Q: What does PBE give for alpha-cesium tin bromide?
A: The formation energy is -1.34 eV/atom.

Task: estimate the LAK result for MoWO6 (molybdenum tungsten oxide) in R-3m, rhombohedral (2/2 SL).
Answer: formation energy -2.21 eV/atom

Q: What does PBEsol give for RuTiSrBaO6 in P4mm, tetragonal (1/1 SL) (remark: doubtful: it includes the strain energy of another functional's geometry)?
A: The formation energy is -2.56 eV/atom.

Task: estimate the r²SCAN+SOC result for the La-Sc compound La3Sc in Imm2, orthorhombic (remark: doubtful: it includes the strain energy of another functional's geometry).
Answer: formation energy 0.06 eV/atom

Q: What does r²SCAN+D3(BJ) give for CsAgO in Cmcm?
A: The formation energy is -0.85 eV/atom.

Task: estimate the SCAN result for MoZr2HfC2N2 in Pm, monoclinic (2/2 SL) (remark: doubtful: it includes the strain energy of another functional's geometry).
Answer: formation energy -0.82 eV/atom

Task: estimate the SevenNet-0+D3(BJ) (machine-learned potential) result for MgSnO3 in R3m.
Answer: formation energy -2.06 eV/atom

Task: estimate the r2SCAN result for a sheet of Bi2SeTe2 (remark: doubtful: it includes the strain energy of another functional's geometry).
Answer: formation energy -0.32 eV/atom

Q: What does MACE-MPA-0 (machine-learned potential) give for cubic KTO?
A: The formation energy is -2.82 eV/atom.
Experimentally, it has a formation enthalpy of -1408 kJ/mol (perovskite, powder, calorimetry).

Task: estimate the r2SCAN result for La2Br3Cl3 in P-6 (1 + 1 superlattice).
Answer: formation energy -2.62 eV/atom

Task: estimate the PBEsol result for ScVSi2 in Pmn21 (remark: doubtful: it includes the strain energy of another functional's geometry).
Answer: formation energy -0.66 eV/atom

Task: estimate the PBE result for GaAlSbAs in Pm (3 + 3 superlattice).
Answer: formation energy -0.27 eV/atom

Q: What does PBE give for Zn2C2Co3Ni3 in R-3m, rhombohedral (2/2 SL)?
A: The formation energy is -0.07 eV/atom.

Q: What does r2SCAN give for TaNbN2 (tantalum niobium nitride) in P-3m1, trigonal (remark: doubtful: it includes the strain energy of another functional's geometry)?
A: The formation energy is -1.30 eV/atom.

Task: estimate the LAK result for the Mg-In-Nb compound MgInNb6 in P-4m2, tetragonal (2/2 SL) (remark: doubtful: it includes the strain energy of another functional's geometry).
Answer: formation energy 0.13 eV/atom

Q: What does r²SCAN+D3(BJ) give for ZrSnS4 in C2/m?
A: The formation energy is -1.16 eV/atom.

Task: estimate the rSCAN result for Cd2ZnS3 (cadmium zinc sulfide) in P3m1, trigonal (remark: doubtful: it includes the strain energy of another functional's geometry).
Answer: formation energy -0.82 eV/atom

Q: What does PET-OMat-S (machine-learned potential) give for the La-Pb-Sn compound La2PbSn5 in Pmmm, orthorhombic?
A: The formation energy is -0.56 eV/atom.

Q: What does MACE-MPA-0 (machine-learned potential) give for FeRuCo2Ni2 in Pm (1 + 1 superlattice)?
A: The formation energy is 0.10 eV/atom.

Q: What does r2SCAN give for NaAgCl2 in P4/mmm (1 + 1 superlattice) (remark: doubtful: it includes the strain energy of another functional's geometry)?
A: The formation energy is -1.37 eV/atom.

Q: What does PBE+D3(BJ) give for VSnS4 (vanadium tin sulfide) in P2/m, monoclinic?
A: The formation energy is -0.64 eV/atom.

Q: What does SCAN give for the Nb-Co-Pt-Al compound NbCoPtAl in Pmmm, orthorhombic (remark: doubtful: it includes the strain energy of another functional's geometry)?
A: The formation energy is -0.54 eV/atom.

Task: estimate the PET-OMat-S+D3(BJ) (machine-learned potential) result for a sheet of PtSSe.
Answer: formation energy -0.27 eV/atom

Q: What does PBEsol give for the Hf-Ti-Nb compound Hf5Ti5Nb2 in Pm, monoclinic (1/1 SL) (remark: doubtful: it includes the strain energy of another functional's geometry)?
A: The formation energy is 0.08 eV/atom.